TaLuO<sub>4</sub> in I4<sub>1</sub>/a, #88 was studied in r²SCAN, where its static ε<sub>r</sub> equals 22. When TaLuO4 (M'-type fergusonite, P2/a, P2/c) is measured, the static permittivity is 16.2 (ceramic, 300 K, infrared reflectivity fit).